Calculated properties

## BaBiSe₃ (space group Imma)
MS-PBEl results
volume: 32.6 Å³ per atom
experimental value: BaBiSe3 (P212121): volume 30.14 Å³/atom (diffraction)

## In₃Al₂P₅ (space group R3m)
r2SCAN results
volume: 23.6 Å³ per atom

## C49 hafnium digermanide, (001) biaxial strain, ε = +0.75%
HISS results
volume: 17.8 Å³ per atom
experimental value: unstrained HfGe2 (Cmcm): volume 18.03 Å³/atom (diffraction)

## TaTi₂SiC₄ (space group P3m1)
r²SCAN+SOC results
volume: 12.7 Å³ per atom